Simulation summary

* wurtzite Al₀.₆₇Sc₀.₃₃N containing 8.33 at.% gallium relative to total cations, (0001) film, biaxial strain ε = -2%, one quasi-random cation arrangement in an Al₂₈Sc₁₆Ga₄N₄₈ cell: r²SCAN (remark: not checked against measurements) lattice constant a 3.203 Å, lattice constant c 5.151 Å
* Cu₂La₂Mg [P4/mbm, tetragonal]: r²SCAN lattice constant a 7.977 Å, lattice constant c 3.878 Å [measured: a = 7.921 Å (Mo2FeB2 type)]
* Ba-substituted perovskite SrTiO₃ (5 Ba on Sr sites per 8 formula units), monoclinic Cm, one special quasirandom structure, stress-free, pseudocubic axes a ≤ b ≤ c: r²SCAN+rVV10 (remark: not checked against measurements) lattice constant a 3.963 Å, lattice constant b 3.964 Å, lattice constant c 3.964 Å, volume per formula unit 62.28 Å³, mean bond angle at the anions that join octahedra 173.5 degrees, largest deviation of a cell angle from 90° 0.1 degrees
* Sc-doped layered hexagonal GaN (41.7% of cation sites, layers held flat), lattice-matched in plane to wurtzite (0001), biaxially strained by 0%, one SQS supercell (Ga₂₈Sc₂₀N₄₈): PBEsol (remark: not checked against measurements) lattice constant a 3.331 Å, lattice constant c 4.763 Å
* anatase polymorph of TiO₂ with 1 O-site vacancy and substitution of 2 Ti by Nd per 16 formula units, most stable of the configurations tested, unstressed, P1 space group, axes in the ideal anatase setting with a ≤ b: PBEsol (remark: not checked against measurements) lattice constant a 3.783 Å, lattice constant b 3.810 Å, lattice constant c 10.183 Å, volume per formula unit 36.69 Å³, largest deviation of a cell angle from 90° 0.1 degrees
* rutile-type TiO₂, film orientation: (001), imposed fraction of misfit to RuO₂: 50%, space group: P42/mnm, axes: ideal rutile with a ≤ b: LDA (remark: not checked against measurements) lattice constant a 4.491 Å, lattice constant b 4.491 Å, lattice constant c 2.946 Å, volume per formula unit 29.71 Å³
* L12 Rh₃Ta [Pm3̄m, cubic]: RPBE lattice constant a 3.9141 Å [measured: a = 3.86 Å (L1_2)]
* perovskite phase of BaSnO₃, (001) film at +1% biaxial strain, space group Fmmm, pseudocubic axes a ≤ b: LDA (remark: not checked against measurements; its symmetry isn't settled) lattice constant a 4.126 Å, lattice constant b 4.126 Å, lattice constant c 4.058 Å, volume per formula unit 69.09 Å³, mean bond angle at the anions that join octahedra 175.2 degrees
* layered hexagonal AlN alloyed with Mg and Ta (25% and 12.5% of the cation sublattice, respectively), flat layers imposed, lattice-matched in plane to wurtzite (0001), biaxially strained by 0%, one SQS supercell (Al₃₀Mg₁₂Ta₆N₄₈): r²SCAN (remark: not checked against measurements) lattice constant a 3.221 Å, lattice constant c 4.481 Å
* wurtzite AlN with 12.5% Zn and 12.5% Ge on the cation sublattice, σ = 0, single SQS configuration, Al₃₆Zn₆Ge₆N₄₈: LDA (remark: not checked against measurements) lattice constant a 3.105 Å, lattice constant c 5.007 Å
* NaCl-type AlN with 8.33% Zn and 8.33% Ti substitution on the cation sublattice, σ = 0, single SQS configuration, Al₄₀Zn₄Ti₄N₄₈: PBEsol (remark: not checked against measurements) lattice constant a 4.088 Å
* 180° domain wall on the (213̄0) plane in wurtzite Al₀.₈₇₀B₀.₁₃₀N, stepped IDB* (a kink each 2½ cells), propagating through movement of those kinks, one randomly drawn configuration (216 sites): r²SCAN+rVV10 lattice constant a (of a single domain) 3.041 Å, lattice constant c (of a single domain) 4.871 Å
* anatase TiO2 with 3 Sn for Ti in 8 formula units, one quasi-random cell, stress-free, space group P2, the ideal anatase cell's axes a ≤ b: LDA (remark: not checked against measurements) lattice constant a 3.806 Å, lattice constant b 3.806 Å, lattice constant c 9.950 Å, volume per formula unit 36.03 Å³
* AlGeSc [Cmcm, orthorhombic], axes a < c < b: r²SCAN lattice constant a 3.918 Å, lattice constant b 9.933 Å, lattice constant c 5.513 Å [measured: a = 3.934, b = 9.928, c = 5.519 Å (cell quoted from ICSD entry 608009, on the paper's own axes)]
* polar orthorhombic HfO₂ with Ce substituting for 6.25% of the cations, (111) film, biaxial strain ε = -2%, one quasi-random cation arrangement in a Hf₃₀Ce₂O₆₄ cell: LDA (remark: not checked against measurements) lattice constant a 5.150 Å, lattice constant b 4.975 Å, lattice constant c 5.003 Å
* wurtzite AlN with 8.33% Sr and 8.33% Sn on the cation sublattice, σ = 0, single SQS configuration, Al₄₀Sr₄Sn₄N₄₈: LDA (remark: not checked against measurements) lattice constant a 3.186 Å, lattice constant c 5.096 Å
* Ca₅CdCu₂ [I4/mcm, tetragonal]: r²SCAN lattice constant a 7.883 Å, lattice constant c 14.771 Å
* polar orthorhombic (Pca21) HfO2 with Ce on 12.5% of the cation sites, with the dopants filling adjacent cation planes in turn, normal to the polar phase's c axis, stress-free, Hf28Ce4O64 cell: HSE06 (remark: not checked against measurements) lattice constant a 5.284 Å, lattice constant b 5.088 Å, lattice constant c 5.114 Å
* RP-phase Sr₂HfO₄, sp. gr. P42/ncm, zero external stress, indexed on the ideal Ruddlesden-Popper cell, b ≥ a: LDA (remark: this method missed its lab check) lattice constant a 4.077 Å, lattice constant b 4.077 Å, lattice constant c 12.314 Å, volume per formula unit 102.35 Å³
* La-doped layered hexagonal Al₀.₇₅Sc₀.₂₅N (8.33% of cation sites, layers held flat), lattice-matched in plane to wurtzite (0001), biaxially strained by +1%, one SQS supercell (Al₃₂Sc₁₂La₄N₄₈): r²SCAN (remark: not checked against measurements) lattice constant a 3.329 Å, lattice constant c 4.659 Å
* polar orthorhombic HfO₂ (space group 29) with cation-site Cd at 6.25% and compensating O vacancies on 3.12% of the O sublattice, σ = 0, single SQS configuration, Hf₃₀Cd₂O₆₂: r²SCAN (remark: not checked against measurements) lattice constant a 5.250 Å, lattice constant b 5.028 Å, lattice constant c 5.098 Å
* rutile TiO₂ supercell (8 formula units) containing 1 interstitial Li plus 1 Sc substituting for Ti, most stable configuration found, cell and ions fully relaxed, P1 symmetry, ideal rutile axes (a ≤ b): PBEsol (remark: not checked against measurements) lattice constant a 4.618 Å, lattice constant b 4.752 Å, lattice constant c 2.953 Å, volume per formula unit 32.39 Å³, largest deviation of a cell angle from 90° 1.6 degrees
* In-doped layered hexagonal GaN (41.7% of cation sites, layers held flat), σ = 0, single SQS configuration, Ga₂₈In₂₀N₄₈: r²SCAN+rVV10 (remark: not checked against measurements) lattice constant a 3.477 Å, lattice constant c 4.835 Å
* wurtzite AlN with 16.7% Ca and 16.7% Si on the cation sublattice, (0001) film, biaxial strain ε = +2%, one quasi-random cation arrangement in an Al₃₂Ca₈Si₈N₄₈ cell: r²SCAN (remark: not checked against measurements) lattice constant a 3.249 Å, lattice constant c 5.017 Å
* In₂PtSr [Cmcm, orthorhombic], axes a < c < b: r²SCAN lattice constant a 4.497 Å, lattice constant b 11.026 Å, lattice constant c 7.936 Å [measured: a = 4.475, b = 10.91, c = 7.876 Å (powder, X-ray diffraction, on the paper's own axes)]
* halite-type Al₀.₆₇Sc₀.₃₃N with lutetium replacing 2.08% of the host cations, σ = 0, single SQS configuration, Al₃₁Sc₁₆LuN₄₈: r²SCAN (remark: not checked against measurements) lattice constant a 4.237 Å
* wurtzite GaN with Ca on 25% of the cation sites and Si on 25% of the cation sites, stress-free, one quasi-random Ga24Ca12Si12N48 cell: r²SCAN (remark: not checked against measurements) lattice constant a 3.286 Å, lattice constant c 5.186 Å
* polar orthorhombic Hf₀.₅Zr₀.₅O₂ (space group 29) with cation-site Ca at 3.12% and compensating O vacancies on 1.56% of the O sublattice, (111) film, biaxial strain ε = -2%, one quasi-random cation arrangement in a Zr₁₆Hf₁₅CaO₆₃ cell: LDA (remark: not checked against measurements) lattice constant a 5.153 Å, lattice constant b 4.973 Å, lattice constant c 5.005 Å
* polar orthorhombic HfO₂ (space group 29) with cation-site Mg at 3.12% and compensating O vacancies on 1.56% of the O sublattice, (001) film, biaxial strain ε = +1%, one quasi-random cation arrangement in a Hf₃₁MgO₆₃ cell: r²SCAN+rVV10 (remark: not checked against measurements) lattice constant a 5.275 Å, lattice constant b 5.065 Å, lattice constant c 5.025 Å
* La₃Sn₄ [Cmcm, orthorhombic], cell setting with a < b < c: r²SCAN lattice constant a 4.583 Å, lattice constant b 11.975 Å, lattice constant c 15.997 Å [measured: a = 4.514, b = 11.904, c = 15.838 Å (single crystal, single-crystal X-ray diffraction, on the paper's own axes)]
* rock salt AlN with Nd on 8.33% of the cation sites, stress-free, one quasi-random Al44Nd4N48 cell: r²SCAN+rVV10 (remark: not checked against measurements) lattice constant a 4.192 Å
* perovskite phase of BaTiO₃, (001)-oriented film under -3% biaxial strain, space group P4mm, pseudocubic setting with a ≤ b: PBEsol (remark: not checked against measurements) lattice constant a 3.870 Å, lattice constant b 3.870 Å, lattice constant c 4.191 Å, volume per formula unit 62.78 Å³, mean bond angle at the anions that join octahedra 171.8 degrees